First-principles data

With rev-vdW-DF2, we obtain for a sheet of InSiTe3 (P-31m) (2 layers) an electron effective mass of 0.28 m_0.
With PBEsol, we obtain for a Sc₃RuPt₂(1 1 0) slab (No. 123) (slab thickness = 9.3 Å) a workfunction of 3.95 eV.
With MACE-MPA-0 (machine-learned potential), we obtain for a LaSb₂(0 1 0) slab (No. 14) (slab thickness = 3.6 Å) a γ_surf of 0.57 J m-2.
Calculations on a slab cut parallel to the (10-10) plane of GdPdSb (~8 Å thick, outermost Pd replaced by Au) with LDA+U yield an average DOS within approximately ±0.2 eV of the Fermi level of 0.410 states/eV per atom, an electron spin polarization in an energy window around EF of 7.97 % and a maximum atom-resolved spin moment of 6.965 Bohr magnetons.
With PET-MAD-S 1.6 (machine-learned potential), we obtain for a Zr₂RuZn(1 1 0) slab (No. 123) (slab thickness = 6.9 Å) a γ_surf of 1.73 J m-2.
Calculations on Cl incorporated on the O sublattice (Cl_O) (site 2 of 2) in TiSn₂O₆ (No. 136) (1-in-24 replacement) with r2SCAN yield a substitution energy E_sub of 3.83 eV.
Calculations on Mn incorporated on the Ti sublattice (Mn_Ti) in Mg₂TiO₄ (No. 91) (1-in-4 replacement) with SOGGA yield a theoretical widest DOS gap near the Fermi level EF of 2.236 eV and a theoretical energy of the lowest unoccupied state relative to the highest occupied state of 2.236 eV.
With MS-B86bl, we obtain for W incorporated on the Ti sublattice (W_Ti) (site 3 of 3) in Ti₅CrN₆ (No. 12) (1-in-15 replacement) (remark: not the ground state) an average DOS within approximately ±0.4 eV of the Fermi level of 0.381 states/eV per atom, an electron spin polarization in an energy window around EF of -5.36 %, a total magnetic moment per cell of 6.852 Bohr magnetons and a maximum atom-resolved spin moment of 2.350 Bohr magnetons.
Calculations on the (100) surface of AuAg4In (C2/m) (13.0 Å film) with r2SCAN+SOC yield a workfunction of 4.17 eV.
Calculations on a FeIn₂Se₄(1 0 1) slab (No. 121) (slab thickness = 5.1 Å) with HSE06 yield a maximum atom-resolved spin moment of 3.525 Bohr magnetons.
With HSE06, we obtain for an Ag₂SeO₄(0 0 1) slab (No. 70) (slab thickness = 15.7 Å) a γ_surf of 0.29 J m-2.
Calculations on a Ta₅Nb₆Pd(0 0 1) slab (No. 71) (slab thickness = 13.7 Å) with r2SCAN yield a γ_surf of 2.66 J m-2.
With HSE06, we obtain for a CoGa₂(0 1 0) slab (No. 63) (slab thickness = 12.6 Å) an average DOS within approximately ±0.2 eV of the Fermi level of 0.209 states/eV per atom.
With HSE06, we obtain for Cd4MnS4Se (I-4) a V/N of 25.5 Å³/atom.
Calculations on In₃Al₂GaAs₃Sb₃ (No. 157) with r2SCAN yield a ΔEf of -0.33 eV per atom.
Calculations on La4CuPdSn8 (Cm) with PBEsol+DMFT yield a theoretical band gap Eg of 0.00 eV.
With BEEF-vdW, we obtain for B incorporated on the O sublattice (B_O) (5-fold site) in Ca₅Ir₃O₁₂ (No. 189) (1-in-24 replacement) (remark: doubtful: the average over energy may be far from the value at the Fermi level itself, and can even change the other way) an average DOS within approximately ±0.4 eV of the Fermi level of 0.546 states/eV per atom.
Calculations on InCr₄NiSe₈ (No. 119) with OFR2 (remark: doubtful) yield an average DOS within approximately ±0.4 eV of the Fermi level of 0.365 states/eV per atom, an electron spin polarization in an energy window around EF of 79.22 % and a maximum atom-resolved spin moment of 2.994 Bohr magnetons.
With r2SCAN+SOC, we obtain for a LaNb₂Al₄(1 0 0) slab (No. 139) (slab thickness = 10.5 Å) a workfunction of 4.27 eV.
With BEEF-vdW, we obtain for As incorporated on the Al sublattice (As_Al) in gamma-TiAl (No. 123) (1-in-16 replacement) an average DOS within approximately ±0.4 eV of the Fermi level of 0.858 states/eV per atom.
Calculations on Rb₂Li₂SeTe (No. 99) with PBEsol yield an elastic constant C44 of 10.05 GPa, a ν_VRH of 0.255, a vL (polycrystal) of 3.198 km/s, an aggregate shear-wave velocity VS of 1.835 km/s and a Debye temperature from elastic constants of 198.4 K.
With MACE-MPA-0 (machine-learned potential), we obtain for Hf₂NiC (No. 63) a ΔEf of -0.72 eV per atom.
With v2-sregTM, we obtain for a neutral Sc antisite on the Pd site (Sc_Pd) (site 1 of 5) in Sc₃NbPd₁₂ (No. 123) (periodic cell with 32 atoms) an average DOS within approximately ±0.4 eV of the Fermi level of 0.390 states/eV per atom.
With HISS, we obtain for Cu2SiS3 (Cmc21) a theoretical lowest direct bandgap of 3.258 eV. In the lab, Cu2SiS3 (Cc) shows a band gap of 2.56 eV (powder).
With HISS, we obtain for a γ-MnO₂(0 0 1) slab (No. 12) (slab thickness = 10.5 Å) (remark: not the ground state) an EA of 6.92 eV. When MnO2 (β, P42/mnm) is measured, the electron affinity is 5.29 eV (pyrolytic, n-type, high vacuum after heat treatment).
Calculations on a RuBiAs(0 1 0) slab (No. 14) (slab thickness = 9.7 Å) with HSE06 (remark: doubtful: it includes the strain energy of another functional's geometry) yield a γ_surf of 0.86 J m-2.
Calculations on FeNiAs (No. 189) with HSE06 (remark: not the ground state) yield an average DOS within approximately ±0.4 eV of the Fermi level of 0.249 states/eV per atom, an electron spin polarization in an energy window around EF of 25.47 % and a maximum atom-resolved spin moment of 3.074 Bohr magnetons.
With r2SCAN+D3(BJ), we obtain for a LaRhSb₂(1 0 0) slab (No. 129) (slab thickness = 13.1 Å) a γ_surf of 1.03 J m-2.
With optB88-vdW, we obtain for Y incorporated on the Sr sublattice (Y_Sr) in SrSnO₃ (No. 74) (1-in-6 replacement) (remark: doubtful: it includes the strain energy of another functional's geometry) a substitution energy E_sub of -1.06 eV.
Calculations on a (100) film of VGeSb (about 7 Å thick (on the ordered crystal's own axes), with Ti for the outermost V) with PBEsol+DMFT yield a largest lasting magnetic moment of any d shell in the paramagnetic regime of 0.359 Bohr magnetons, a maximum short-time (τ = 0) d-shell moment of 1.925 Bohr magnetons and a quasiparticle mass enhancement 1/Z of 1.260.
With r2SCAN, we obtain for the (100) surface of RuN2 (Pnnm) (4.1 Å film) (remark: doubtful: it includes the strain energy of another functional's geometry) a γ_surf of 2.50 J m-2.
Calculations on a neutral C interstitial defect (Cᵢ) in CuAl₇ (No. 1) (Cu-rich limit, 32-atom supercell) with HSE06 (remark: doubtful: it includes the strain energy of another functional's geometry) yield an energy of formation of 1.36 eV.